We ran DFT (PBEsol) on cobalt zinc oxide (CoZnO$_2$) in P3m1 (under biaxial strain of -1.2% in the (0001) plane) and found that its volume per atom is 11.4 Å^3/atom.
We ran PBEsol+D3(BJ) on cesium lithium gold chloride (CsLiAu$_2$Cl$_6$) in I-4m2 (under an applied pressure of 4.5 GPa) and found that its volume per atom is 23.6 Å^3/atom.
We ran r2SCAN meta-GGA on fcc Cu and found that its single-crystal elastic constant C44 is 91.93 GPa. In the lab, it shows a C44 of 75.4 GPa (fcc).
We ran DFT (PBE) on B2 CoFe in Pm-3m and found that its magnetic moment is 2.26 μB/atom. When CoFe (Pm-3m) is measured, the saturation moment per atom is 2.5 μB (ordered CsCl type, 298 K, atomically ordered, approximate value).
We ran DFT (PBE) on tantalum oxide (Ta$_2$O$_5$) in Pmm2 and found that its longest Ta bond length in the first coordination shell is 2.415 Å.
We ran DFT (PBEsol) on AlAs$_2$Ga$_2$Sb in I-4m2 (under biaxial strain of +1% in the (001) plane) and found that its volume per atom is 24.9 Å^3/atom.
We ran DFT (PBE) on a nanosheet of S$_2$Se$_2$SnTa (remark: doubtful) and found that its workfunction is 5.35 eV.
We ran DFT (PBEsol) on Ag$_3$SbTe$_4$ in Pm-3m and found that its Hill-averaged shear modulus G$_H$ is 17.64 GPa, its VRH-averaged elastic modulus E is 48.73 GPa, its single-crystal elastic constant C11 is 154.0 GPa, its single-crystal elastic constant C12 is 25.80 GPa and its single-crystal elastic constant C44 is 4.39 GPa.
When YAlN2 in P3m1 is calculated with DFT (PBEsol), the orientationally averaged effective hole mass (harmonic average) is 1.903 m_0, the Hill-averaged shear modulus G$_H$ is 42.54 GPa, the VRH-averaged elastic modulus E is 115.8 GPa, the single-crystal elastic constant C11 is 199.9 GPa and the single-crystal elastic constant C12 is 92.72 GPa.
When cobalt palladium silicide (CoPdSi$_2$) in P2$_1$ is calculated with DFT (PBE), the D(E$_F$) is 0.446 states/eV per atom.
When iron phosphide (Fe$_3$P) in I-4 is calculated with r2SCAN meta-GGA, the volume per atom is 11.4 Å^3/atom.
When tetragonal NbHfSr2O6 in #123 is calculated with DFT (PBEsol), the ΔH$_f$ is -3.13 eV/atom.
When ferruccite (BF$_4$Na) is calculated with RPBE (remark: doubtful: it includes the strain energy of another functional's geometry), the ΔH$_f$ is -2.87 eV/atom. Experiment gives it a formation enthalpy of -1844.7 kJ/mol (298 K).
We ran HSE06@PBE on 2H-AlN (uniaxial strain ε = +0.75% along [11-20]) and found that its computed energy gap is 5.48 eV. In experiments on unstrained AlN (hexagonal, P63mc), the band gap is 6.0 eV.
We ran HSE03 on strontium cadmium arsenide (SrCd$_2$As$_2$) in P-3m1 and found that its computed energy gap is 0.67 eV.
We ran r²SCAN+D3(BJ) on BiSbSe$_3$ in R3m and found that its computed direct band gap is 0.380 eV.
When pyrochlore Cd$_2$O$_7$Ta$_2$ is calculated with WC, the volume per atom is 12.7 Å^3/atom. In the lab, it shows a volume of 12.71 Å³/atom (diffraction).
We ran DFT (PBE) on barium scandium tantalum oxide (Ba$_2$ScTaO$_6$) in P4/mmm (under biaxial strain of +1.5% in the (110) plane) and found that its ε$_⊥$ (normal to the (110) plane) is -0.871 %.
We ran PET-OMat-S (machine-learned potential) on InAl2P3 in P3m1 and found that its Hill-averaged shear modulus G$_H$ is 40.21 GPa, its VRH-averaged elastic modulus E is 102.1 GPa, its single-crystal elastic constant C11 is 132.7 GPa, its single-crystal elastic constant C12 is 46.53 GPa, its single-crystal elastic constant C13 is 38.91 GPa and its single-crystal elastic constant C33 is 148.7 GPa.
When Zr3Ti2N5 in C2/m is calculated with revPBE, the computed energy gap is 0.00 eV.
When intermetallic SrPd$_5$ in P6/mmm (in the unit cell of SrCu$_5$) is calculated with vdW-DF-cx (remark: doubtful), the D(E$_F$) is 0.739 states/eV per atom.
When titanium tantalum sulfide (TiTaS$_4$) in Cmmm is calculated with DFT (PBEsol), the ΔH$_f$ is -1.10 eV/atom.
When CPbSnTi in P3m1 is calculated with rev-vdW-DF2, the ΔH$_f$ is 0.14 eV/atom.
When rock salt HfN is calculated with rSCAN, the density of states N(E) averaged over approximately E$_F$ ± 0.2 eV is 0.298 states/eV per atom and the average band velocity magnitude at E$_F$ is 11.20 10⁵ m/s.
When Ge$_3$SnZr$_4$ in P3m1 is calculated with r2SCAN meta-GGA, the computed energy gap is 0.00 eV.
We ran DFT (PBEsol) on barium iridium manganese oxide (Ba$_3$IrMn$_2$O$_9$) in R3m and found that its largest on-site spin moment is 2.237 μB.
When zirconium titanium niobium nitride (Zr$_2$Ti$_2$NbN$_5$) in Immm (under biaxial strain of +3% in the (100) plane) is calculated with vdW-DF-cx, the density of states N(E) averaged over approximately E$_F$ ± 0.2 eV is 0.388 states/eV per atom, the total energy per atom referenced to zero strain is 30.74 meV per atom and the average of the two in-plane principal stresses (tension taken as positive) is 15.01 GPa.
We ran DFT (PBEsol) on GeSi5 in P2/m (at 3 GPa) and found that its volume per atom is 19.8 Å^3/atom.
When TiW2 in Fmmm is calculated with DFT (PBEsol), the ρ is 14.67 g cm⁻³, the avg. NN distance r$_{NN}$ is 2.714 Å, the a is 3.143 Å, the unit cell dimension b is 4.484 Å, the c is 13.35 Å and the average Ti-site bond length (8 nearest neighbors) is 2.736 Å.
We ran DFT (PBEsol) on NbWCN in Pmm2 (-1.5% biaxial strain in the (010) plane) and found that its density of states N(E) averaged over approximately E$_F$ ± 0.2 eV is 0.117 states/eV per atom, its total energy per atom referenced to zero strain is 12.74 meV per atom and its average of the two in-plane principal stresses (tension taken as positive) is -13.06 GPa.
We ran GW (G0W0 from LDA) on potassium niobium oxide (KNbO$_3$) in P4mm (under biaxial strain of -1.6% in the (001) plane) and found that its computed direct band gap is 4.158 eV.
When indium sulfide (InS) in Pnma is calculated with MACE-MPA-0 (machine-learned potential), the volume per atom is 23.9 Å^3/atom. In experiments on it, the volume is 23.28 Å³/atom (diffraction).